At the PBE level, GeBi$_{2}$SeTe$_{3}$ [Imm2, orthorhombic] (remark: without LO-TO splitting) shows a top zone-centre optical mode of 207 1/cm.
At the PBEsol level, half-Heusler YNiBi (remark: without LO-TO splitting) shows a top zone-centre optical mode of 185 1/cm.
According to SevenNet-l3i5 (machine-learned potential), Hf$_{3}$Zr$_{2}$Si$_{4}$N [R3m, rhombohedral] (remark: doubtful: it relaxed to a cell whose proportions differ from the given one's by over 8%; without LO-TO splitting) has a top zone-centre optical mode of 454 1/cm.
At the PET-OMat-S (machine-learned potential) level, FePt$_{2}$Ni [P3m1, trigonal] (remark: without LO-TO splitting) shows a top zone-centre optical mode of 284 1/cm.
At the SevenNet-0+D3(BJ) (machine-learned potential) level, SrSc2ZrO6 [P4/mmm] (remark: without LO-TO splitting) shows a top zone-centre optical mode of 816 1/cm.
When ZnS (F-43m) at ambient pressure is measured, the highest zone-centre phonon is 277 cm⁻¹ (Raman scattering at room temperature). At the PBEsol level, 15R-ZnS [R3m, rhombohedral] (under 3 GPa pressure) (remark: without LO-TO splitting) shows a top zone-centre optical mode of 353 1/cm.
When Si0.5Ge0.5 (diamond-type random alloy, Fd-3m) is measured, the highest zone-centre phonon is 490 cm⁻¹ (film, 300 K, Raman scattering). According to Tersoff (force field), ordered Si$_{0.5}$Ge$_{0.5}$ [P2$_{1}$/m, monoclinic] ((001) in-plane biaxial strain of +1%) (remark: without LO-TO splitting) has a top zone-centre optical mode of 508 1/cm.
According to PET-MAD-S 1.6 (machine-learned potential), CdHgS2 [P3m1] (+2.4% biaxial strain in the (10-10) plane, other dimensions held) (remark: without LO-TO splitting) has a top zone-centre optical mode of 269 1/cm.
According to rigid-ion Morse (force field), GeSi3O8 [Immm] (at 6 GPa) (remark: without LO-TO splitting) has a top zone-centre optical mode of 1061 1/cm.
At the PBEsol level, ordered TlCl$_{0.5}$I$_{0.5}$ [Amm2, orthorhombic] (uniaxially strained by -3% along [100]) (remark: without LO-TO splitting) shows a top zone-centre optical mode of 114 1/cm.
At the PET-OMat-S (machine-learned potential) level, GeSc$_{2}$S$_{4}$ [I$\bar{4}$m2, tetragonal] (remark: without LO-TO splitting) shows a top zone-centre optical mode of 309 1/cm.
According to LDA, Li2SiO3 [Cmc21] (-2.4% biaxial strain in the (100) plane, other dimensions held) (remark: without LO-TO splitting) has a top zone-centre optical mode of 1058 1/cm.
Measurements on unstrained InP (zinc blende (B3), F-43m) find a highest zone-centre phonon of 306.9 cm⁻¹ (confocal micro-Raman). According to GFN1-xTB (tight binding), wurtzite InP [P6$_{3}$mc, hexagonal] ((0001) in-plane biaxial strain of +1%) (remark: without LO-TO splitting) has a top zone-centre optical mode of 331 1/cm.
At the WC level, Cu$_{3}$Se$_{2}$ [P4mm, tetragonal] (remark: without LO-TO splitting) shows a top zone-centre optical mode of 247 1/cm.
According to PET-OMAD-S (machine-learned potential), PNbAs$_{2}$I$_{2}$ [Imm2, orthorhombic] (remark: without LO-TO splitting) has a top zone-centre optical mode of 330 1/cm.
When unstrained ZnSe (zinc blende, F-43m) is measured, the highest zone-centre phonon is 205 cm⁻¹ (powder, 300 K, Raman scattering). At the PET-MAD-S 1.6 (machine-learned potential) level, ZnSe (lattice fixed to that of ZnS) (remark: without LO-TO splitting) shows a top zone-centre optical mode of 266 1/cm.
At the MACE-MPA-0 (machine-learned potential) level, Ba$_{2}$PbZrO$_{6}$ [P4/mmm, tetragonal] (remark: without LO-TO splitting) shows a top zone-centre optical mode of 677 1/cm.
According to PBE+D3(BJ), WMo3S8 [Pmm2] (+5.4% shear strain between [100] and [010]) (remark: without LO-TO splitting) has a top zone-centre optical mode of 468 1/cm.
At the PBEsol level, a sheet of InS (remark: without LO-TO splitting) shows a top zone-centre optical mode of 290 1/cm.
At the PBE level, an ultrathin sheet of ordered InSe$_{0.5}$S$_{0.5}$ (remark: without LO-TO splitting) shows a top zone-centre optical mode of 261 1/cm.
According to PBEsol, PbSi$_{5}$N$_{8}$ [R$\bar{3}$m, rhombohedral] ((0001) in-plane biaxial strain of +3%) (remark: without LO-TO splitting) has a top zone-centre optical mode of 810 1/cm.
At the PBE level, ordered Ge$_{0.75}$Sn$_{0.25}$ [P$\bar{6}$m2, hexagonal] (remark: without LO-TO splitting) shows a top zone-centre optical mode of 263 1/cm.
At the SevenNet-l3i5 (machine-learned potential) level, LaLuO$_{2}$S [P3m1, trigonal] (under biaxial strain of +1.5% in the (0001) plane, other dimensions fixed) (remark: without LO-TO splitting) shows a top zone-centre optical mode of 684 1/cm.
According to CHGNet 0.3.0 (machine-learned potential), cubic SrSnO$_{3}$ [Pm$\bar{3}$m, cubic] (remark: without LO-TO splitting) has a top zone-centre optical mode of 595 1/cm.
According to PBE, ordered HgS$_{0.5}$Se$_{0.5}$ [P3m1, trigonal] (remark: without LO-TO splitting) has a top zone-centre optical mode of 226 1/cm.
According to SevenNet-l3i5 (machine-learned potential), NaLi2F3 [I4/mmm] (remark: without LO-TO splitting) has a top zone-centre optical mode of 463 1/cm.
At the GFN1-xTB (tight binding) level, CuPt-ordered In2PAs [R3m] (remark: without LO-TO splitting) shows a top zone-centre optical mode of 327 1/cm.
According to PET-MAD-S 1.6 (machine-learned potential), Pt$_{2}$CuAu [Fm$\bar{3}$m, cubic] (remark: without LO-TO splitting) has a top zone-centre optical mode of 160 1/cm.
Experimentally, PtS2 (P-3m1) has a highest zone-centre phonon of 343 cm⁻¹ (film, Raman). At the PBE+D3(BJ) level, PtS$_{2}$ [P$\bar{3}$m1, trigonal] (remark: without LO-TO splitting) shows a top zone-centre optical mode of 332 1/cm.
According to PBEsol, CaAg$_{2}$GeO$_{4}$ [I$\bar{4}$2m, tetragonal] (remark: without LO-TO splitting) has a top zone-centre optical mode of 707 1/cm.
At the PET-OMat-S (machine-learned potential) level, Ba$_{2}$AlTaO$_{6}$ [P4/mmm, tetragonal] (remark: without LO-TO splitting) shows a top zone-centre optical mode of 677 1/cm.
According to r²SCAN, ZrSiC$_{2}$ [P3m1, trigonal] (under biaxial strain of +1.6% in the (0001) plane, other dimensions fixed) (remark: without LO-TO splitting) has a top zone-centre optical mode of 819 1/cm.